Calculated properties

CaAu4Ga4 (P42/nmc); DFT (r2SCAN); quadrupole coupling size (Au) 171 MHz; highest NQR line (Au) 86.0 MHz
cubic VMnFeAl (F-43m); DFT (r2SCAN); universal anisotropy index 5.2
amorphous Al0.8Sc0.2O1.5 on InP; DFT (r2SCAN) (remark: a learned potential made the glass; this method failed its lab check); insulator density 3.161 g/cm³; insulator's optical permittivity 3.013
orthorhombic OsI2F2 (Cmmm), 189Os Mössbauer spectroscopy; r²SCAN+rVV10; quadrupole coupling (Os) -4.79 mm/s; field gradient Vzz (Os) -6.72 ×10²¹ V/m²; field gradient's asymmetry (Os) 0.35
monoclinic Rb8Br4Cl3 (C2/m); r²SCAN+rVV10; electron density of states mass 0.81 m_e; effective density of conduction states at 300 K 1.8e+19 per cm³; distance to the next conduction band of its spin 0.99 eV; hole mass 3.7 m_e; hole density of states mass 4.4 m_e; effective density of valence states at 300 K 2.3e+20 per cm³
tetragonal Hf3Ir5B2 (P4/mbm), hole-type charge carriers; r²SCAN with spin–orbit coupling (remark: The undoped crystal's own electrons and holes change the coefficient by 10 μV/K or more up to 10²¹ per cm³ at 300 K, up to 10²¹ at 600 K and up to 10²¹ at 900 K, and the second set's often at heavier doping and lower temperature too. Those values, of which some even have their sign reversed, hang on the overlap, and on giving electrons and holes the same relaxation time. r2SCAN can close a real gap. HSE06 gives these bands no gap); Seebeck coefficient at 300 K (doping 1e+18 per cm³) -1 μV/K; Seebeck coefficient at 300 K (doping 1e+19 per cm³) -1 μV/K; Seebeck coefficient at 300 K (doping 1e+20 per cm³) -1 μV/K; Seebeck coefficient at 300 K (doping 1e+21 per cm³) -1 μV/K
tetragonal NbAs(001) on orthorhombic Ge2ON2(010); r²SCAN+rVV10; interface dipole -0.91 eV
monoclinic CuNbO3 (P2_1/c); GW (G0W0 from r²SCAN); calculated least direct gap 1.61 eV; calculated band gap with spin-orbit coupling 1.46 eV; calculated least direct gap with spin-orbit coupling 1.57 eV [expt.: CuNbO3 (C2/m): smallest direct gap = 2.09 eV (powder, diffuse reflectance); CuNbO3 (C2/m): band gap = 2.0 eV]